Calculated properties

HSE06 predicts that monoclinic Ag2Mo2O7 in P2_1/c has a theoretical Eg (direct) of 3.23 eV and a theoretical SOC-corrected band gap of 3.12 eV. In the lab, Ag2Mo2O7 (P-1) shows a smallest direct gap of 2.71 eV (diffuse reflectance) and a band gap of 2.63 eV (diffuse reflectance). HSE06 gives triclinic MgFe4(PO4)4 in P-1 a theoretical Eg (direct) of 1.84 eV.